When Na2BiInTe4 [P2/m] is calculated with r2SCAN, the unit-cell edge length a is 7.609 Å, the b is 4.395 Å, the unit-cell parameter c is 8.000 Å, the ρ is 5.757 g cm⁻³, the mean distance to the closest neighbouring atom is 3.098 Å and the β angle of the conventional unit cell is 108.4 deg.

We ran r2SCAN on orthorhombic WNb₂C₃ [Amm2] (using the WMo₂C₃ cell parameters) and found that its intrinsic resistivity at 300 K is 37.3 μΩ-cm.

When MgHgTe2 [P3m1] (at 1 GPa) is calculated with HSEsol, the calculated band-gap energy is 0.98 eV.

Measurements on unstrained PbO2 (Pbcn) find a volume of 13.49 Å³/atom (diffraction). When scrutinyite (PbO₂) (uniaxially strained by -1% along [100]) is calculated with HSE06, the atomic volume is 13.5 Å3/atom.

When tetragonal Ta₂Zr₂GeSi [P4mm] (using the Ta₂V₂GeSi cell parameters) is calculated with PBEsol (remark: without LO-TO splitting), the highest Γ-point phonon frequency is 482 cm^-1.

When orthorhombic Sc₃W₂Se [Immm] is calculated with r²SCAN+SOC, the atomic volume is 20.0 Å3/atom.

We ran HISS+SOC on monoclinic Bi₃SbO₂S₄ [Cm] and found that its calculated band-gap energy is 1.40 eV.

When orthorhombic Pb₂AlNbO₆ [Pmm2] is calculated with PBEsol (remark: without LO-TO splitting), the highest Γ-point phonon frequency is 711 cm^-1.

We ran PBEsol on YPt3P [P4mm] and found that its E_f is -1.05 eV/atom.

When tetragonal InGaAl₂N₄ [P4̄2m] (biaxial ε∥ = +2%, (001) plane) is calculated with HSE06, the calculated band-gap energy is 3.07 eV.

When tetragonal Zr₂Ir [I4/mcm] is calculated with r2SCAN, the atomic volume is 20.4 Å3/atom.

We ran MACE-MPA-0 (machine-learned potential) on trigonal Sn₃Ge₈Pb [P3m1] and found that its E_f is 0.08 eV/atom.